r2SCAN gives ordered BeCd0.5Hg0.5Se2 (I-4) a computed minimum direct energy gap of 1.709 eV.
HSE06 gives W3Se2Te4 (P-6m2) (uniaxial [0001] strain of -0.8%) a computed minimum direct energy gap of 0.621 eV.
HSE06 predicts that 8H-carborundum (uniaxial [0001] strain of +1.5%) has a computed minimum direct energy gap of 3.873 eV. Experiment gives unstrained SiC (cubic, F-43m) a smallest direct gap of 6.0 eV (300 K).
HSE06+D3(BJ) gives β-divanadium pentoxide (P21/m) (ε_biax = +2.4% in the (001) plane) a computed minimum direct energy gap of 3.342 eV, a ΔE vs. the undeformed cell of 9.112 meV/atom and an avg. in-plane stress (+ = tension) of 5.071 GPa. In the lab, unstrained V2O5 (Pmmn) shows a smallest direct gap of 2.3 eV (powder, diffuse reflectance).
r²SCAN0 predicts that SnSi2 (P3m1) (+3.6% (0001) biaxial strain, out-of-plane dimension fixed) has a computed minimum direct energy gap of 1.123 eV.
HSE06 gives Y6C3Se2S (C2/m) (external pressure of 3 GPa) a computed minimum direct energy gap of 0.727 eV.
HSEsol+SOC gives ZnSb2 (Pna21) a computed minimum direct energy gap of 1.328 eV.
r2SCAN gives Tl2Ga3P3S3 (Pm) a computed minimum direct energy gap of 0.966 eV.
HSE06 predicts that SrZrSi2O7 (C2) (ε_biax = +1% in the (001) plane) has a computed minimum direct energy gap of 6.457 eV.
ωB97X predicts that LuH2O2Cl (P21/m) has a computed minimum direct energy gap of 11.52 eV.
evGW0@PBEsol predicts that Sc2InN3 (P-3m1) (at 2 GPa) has a computed minimum direct energy gap of 3.461 eV.
rev-vdW-DF2 gives ordered FrCs0.5K1.5Cl3 (C2/m) (lattice fixed to that of Fr2CsK3Br6) a computed minimum direct energy gap of 4.138 eV.
HSE06+D3(BJ) gives HfZr2S2Se4 (P3m1) (external pressure of 1.5 GPa) a computed minimum direct energy gap of 1.565 eV.
r²SCAN+D3(BJ) gives ordered Sn0.25Si0.75O2 (P2/m) a computed minimum direct energy gap of 3.915 eV.
vdW-DF-C09 gives Ca2CN2I2 (C2/m) a computed minimum direct energy gap of 3.728 eV.
B1WC gives ordered Hf0.5Ti1.5SiC3 (P3m1) a computed minimum direct energy gap of 1.635 eV.
HSEsol predicts that MgTiTeO6 (P312) has a computed minimum direct energy gap of 4.330 eV.
HSE06 gives SrC2N2Se2 (C2/c) a computed minimum direct energy gap of 4.487 eV.
r²SCAN+D3(BJ)-ATM predicts that ordered AlP0.25Sb0.75 (P-4m2) (lattice fixed to that of Ga4PSb3) has a computed minimum direct energy gap of 1.123 eV.
LDA predicts that ordered Si0.5Ge0.5 (P-6m2) (ε_biax = -0.5% in the (0001) plane) has a computed minimum direct energy gap of 0.548 eV.
HSE06 predicts that AlBPSb (P3m1) (+2% (0001) biaxial strain, out-of-plane dimension fixed) has a computed minimum direct energy gap of 1.538 eV.
PBEsol predicts that ZnSc2GeN4 (I-4) (lattice fixed to that of ZnSc2SnN4) has a computed minimum direct energy gap of 2.699 eV.
LDA gives In4SnO8 (C2/m) a computed minimum direct energy gap of 1.107 eV.
optB88-vdW gives ferroelectric lithium metaniobate (ε_biax = -1% in the (0001) plane) a computed minimum direct energy gap of 3.696 eV. When unstrained LiNbO3 (R3c) is measured, the smallest direct gap is 4.12 eV (optical absorption).